crystal & symmetry & experiment & functional & formation energy per atom [eV per atom] \\
\hline
SSe$_2$TeZn$_4$ & #25 & - & HSE06 & -0.81 \\
F$_6$FeSc & #148 & - & PBEsol & -3.04 \\
Bi2O2Se & I4/mmm & formation enthalpy -438 kJ/mol (give or take 0.035, at 298 K, from decomposition pressures) & MACE-MPA-0 (machine-learned potential) & -1.10 \\
Al$_3$BN$_4$ & #215 & - & rev-vdW-DF2 & -1.33 \\
Mg2Cd3S4Se & Imm2 & - & WC & -0.95 \\
BiInTe$_2$ & #160 & - & r2SCAN & -0.26 \\
AuZn$_2$Zr & #123 & - & OFR2 & -0.30 \\
B$_4$Ca$_2$Co$_4$NO & #65 & - & BEEF-vdW & -0.75 \\